Calculated properties

PET-OMat-S (machine-learned potential) predicts that Ba2NiPd3P8 [P-4m2] has a transverse acoustic velocity vT in polycrystalline form of 2.516 km s⁻¹ and a θD from the mean sound velocity of 311.6 K. HSE06+D3 gives indium(II) sulfide (InS) [P1̄, triclinic] (remark: doubtful: it relaxed to a cell whose proportions differ from the given one's by over 8%) an average volume per atom of 25.1 Å³ per atom. Experimentally, InS (Pnnm) has a volume of 23.29 Å³/atom (diffraction).